Simulation summary

Task: estimate the PBE0 result for InGaAl2N4 (P-42m).
Answer: theoretical smallest direct gap 3.836 eV

Q: What does GW (G0W0 from PBEsol) give for anatase (TiO2) (-1% uniaxial strain along [110])?
A: The theoretical band gap is 3.74 eV.
When unstrained TiO2 (anatase, I41/amd) is measured, the band gap is 3.2 eV.

Task: estimate the DFT-PBE result for γ-MoC (P-6m2).
Answer: resistivity times mean free path, ρλ (in the basal plane) 15.61 10⁻¹⁶ Ω m² and resistivity times mean free path, ρλ (along c) 19.07 10⁻¹⁶ Ω m²

Task: estimate the RPBE result for Hf3NbN4 (R-3m) (-2% biaxial strain in the (0001) plane).
Answer: volume 11.5 Å³ per atom

Q: What does DFT (LDA) give for orthorhombic Ca2Ge (-1.5% biaxial strain in the (001) plane)?
A: The theoretical smallest direct gap is 0.260 eV.

Task: estimate the HSE06@PBE result for LiH (P63/mmc).
Answer: theoretical smallest direct gap 4.058 eV

Q: What does PET-OMat-S (machine-learned potential) give for HfPbO2S (P4/mmm, No. 123) (at 9 GPa) (remark: without LO-TO splitting)?
A: The top optical phonon is 549 cm⁻¹.

Task: estimate the PET-OMat-S (machine-learned potential) result for hexagonal BaVSe3 (P63/mmc) (+1% biaxial strain in the (0001) plane).
Answer: energy relative to the unstrained cell 1.295 meV/atom and mean in-plane stress, positive in tension 0.790 GPa

Q: What does GW (G0W0 from PBE) give for KCsCl2 (R-3m, No. 166)?
A: The theoretical band gap is 7.67 eV.

Task: estimate the DFT-PBE result for 2H-SiC (+2.4% biaxial strain in the (10-10) plane).
Answer: hole mass (harmonic mean over directions) 0.643 m_e
Experiment gives unstrained SiC (phase not stated) a hole mass of 1 m_e.

Q: What does rigid-ion Morse (force field) give for cubic TiBaO3 (started as Pmmm)?
A: The energy relative to the Pm-3m structure is 0.00 meV/atom.

Q: What does DFT-PBE give for AlInO2 (R-3m, No. 166)?
A: The volume is 12.0 Å³ per atom.

Task: estimate the WC result for Sn2Ni3In2 (C2/m, No. 12) (remark: doubtful: it includes the strain energy of another functional's geometry).
Answer: energy of formation 0.02 eV per atom

Q: What does DFT-PBE give for bcc Ta (at 10 GPa)?
A: The lattice constant a is 3.267 Å, the density is 17.23 g/cm³, the mean distance to the nearest neighbour is 2.830 Å, the shortest distance from Ta to its first shell of neighbours is 2.830 Å, the longest distance from Ta to its first shell of neighbours is 2.830 Å and the change in volume is -4.575 %.
When Ta (Im-3m) at ambient pressure is measured, the density is 16600 kg/m³, or 16.6 g/cm³ (at STP). When Ta (cI2, Im-3m) at ambient pressure is measured, a = 3.298 Å.

Task: estimate the DFT-PBE result for NaSbSSe (R3m, No. 160) (remark: without LO-TO splitting).
Answer: top optical phonon 225 cm⁻¹

Task: estimate the DFT (r2SCAN) result for Ba3Al2TiO8 (Cm) (-0.5% biaxial strain in the (001) plane).
Answer: theoretical band gap 2.75 eV